First-principles data

We ran DFT (r2SCAN) on Ag3AsO3 (#161) and found that its mean electron effective mass is 1.00 electron masses.
When a neutral Se-on-S antisite in Hg4SSe2Te (I-42m) (32-atom cell) is calculated with sX-LDA, the calculated gap between filled and empty levels is 0.000 eV.
When Y3Au3Ag3In2Ga (Imm2) is calculated with SevenNet-l3i5 (machine-learned potential), the volume is 21 Å³ per atom.
When the (11-20) surface of HfTi2SiC4 (#156) (6.7 Å thick film) is calculated with hybrid DFT (HSE06), the ionization potential is 4.3 eV.
When the neutral N interstitial (N_i) in YNi4Zn8 (#12) (26-atom cell, chemical potentials of the pure elements) is calculated with DFT-PBEsol, the formation energy is 0.2 eV.
When a neutral Ga vacancy (site 2 of 2) in CdGa2Se2Te2 (P1) (35-atom cell) is calculated with HSE12s, the calculated gap between filled and empty levels is 0.619 eV, the net spin moment of the cell is 1 μB and the largest spin moment on one atom is 0.381 μB.
When Ir substituting for Co in Ca2CoNiN2 (Pmmm) (1 in 4) is calculated with DFT (r2SCAN) (remark: doubtful: the cells may be in different spin or electronic states, so their differences needn't come from the stated change), the density of states within about 0.4 eV of the Fermi level is 0.415 states/eV per atom.
We ran SevenNet-0 (machine-learned potential) on HfNb2Ir9 (#164) and found that its shear modulus (Hill average) is 60.51 GPa, its Young's modulus (Hill average) is 169.9 GPa, its highest zone-centre vibration of the computed cell is 156.5 cm⁻¹, its energy of mixing from NbIr3 and HfIr3 in the Pm-3m structure is -9.329 meV/atom, its Poisson's ratio (Hill average) is 0.404 and its longitudinal speed of sound in a polycrystal is 4.455 km/s.
When the (110) surface of Al2GeTe (#122) (10.5 Å thick film) is calculated with MS-PBEl (remark: doubtful: it includes the strain energy of another functional's geometry), the surface energy is 0.6 J/m².
When the (110) surface of PtAg3Zn4 (P4/mmm) (4.1 Å film) is calculated with DFT-PBEsol (remark: doubtful), the work function is 4.5 eV.
When Pd4Au3Sn (#139) is calculated with hybrid DFT (HSE06), the calculated band gap is 0.0 eV.
We ran DFT (r2SCAN) on TaPd2 (#69) and found that its bulk modulus is 225 GPa.
We ran vdW-DF-cx on the (010) surface of Sr2Ga2Ge (#12) (8.4 Å thick film) and found that its density of states within about 0.2 eV of the Fermi level is 0.652 states/eV per atom.
We ran sX-LDA on the (100) surface of Sr2InSn (#11) (18.7 Å thick film) and found that its density of states within about 0.2 eV of the Fermi level is 0.520 states/eV per atom.
We ran DFT (LDA) on W2IrPt (#123) (remark: doubtful: it includes the strain energy of another functional's geometry) and found that its formation energy is -0.3 eV per atom.
We ran DFT (r2SCAN) on Zn substituting for In in BaCu3InS4 (Ama2) (1 in 4) and found that its substitution energy is 0.1 eV.
When the (110) surface of ε-Ti2N (#136) (10.4 Å thick film) is calculated with hybrid DFT (HSE06), the calculated band gap is 0.0 eV.
When substitutional Bi on the Ti site (Bi_Ti) in ilmenite MgTiO3 (site fraction 1/8) is calculated with DD-RSH-CAM, the calculated gap between filled and empty levels is 2.368 eV, the net spin moment of the cell is 1 μB and the largest spin moment on one atom is 0.208 μB.
When a 2D slab of YFBr2 (#71) (4 ML) is calculated with MACE-MPA-0+D3(BJ) (machine-learned potential), the cleavage energy is 0.2 J/m².
When the (0001) surface of Mg4In3 (#176) (7.9 Å thick film) is calculated with HISS (remark: doubtful), the density of states within about 0.2 eV of the Fermi level is 0.323 states/eV per atom.
We ran MS1 on ScInN2 (#15) and found that its calculated widest gap near the Fermi level is 1.931 eV and its calculated gap between filled and empty levels is 1.931 eV.
We ran AM05 on Ta3Cu2AuZn6 (Cmmm) (remark: doubtful: it includes the strain energy of another functional's geometry) and found that its energy of mixing from TaCuZn2 and TaAuZn2 in the P4/mmm structure is -0.623 meV/atom.
We ran MACE-MPA-0 (machine-learned potential) on MnP-type PtGe (Pnma) and found that its volume is 17 Å³ per atom. As measured, PtGe (Pnma) has a volume of 16.14 Å³/atom (diffraction).
When the (110) surface of ScAgZn2 (#225) (18.0 Å thick film) is calculated with hybrid DFT (HSE06), the density of states within about 0.2 eV of the Fermi level is 0.282 states/eV per atom.
We ran hybrid DFT (HSE06) on the (110) surface of MgHgTe2 (#122) (6.8 Å thick film) and found that its surface energy is 0.3 J/m².
When the (110) surface of Zr4Zn3Al (#123) (4.3 Å thick film) is calculated with DFT (r2SCAN), the density of states within about 0.2 eV of the Fermi level is 1.183 states/eV per atom.
When MgTaRuIr (F-43m) is calculated with hybrid DFT (HSE06), the calculated smallest direct gap is 0.469 eV.
When the (100) surface of La2Au2Ga (#127) (15.7 Å thick film) is calculated with TASK, the density of states within about 0.2 eV of the Fermi level is 0.679 states/eV per atom.
When a 2D slab of Ge2O3 is calculated with DFT (LDA), the ionization potential is 6.1 eV.
When Y6GaTe5 (#12) is calculated with PET-OMat-S (machine-learned potential), the bulk modulus is 54 GPa.
When the (110) surface of NbAu4Ag (#123) (4.1 Å thick film) is calculated with DFT-PBEsol, the surface energy is 1.5 J/m².
We ran PET-OMat-S (machine-learned potential) on the neutral B interstitial (B_i) in Sc3AlO (#221) (40-atom cell, chemical potentials of the pure elements) and found that its formation energy is 0.5 eV.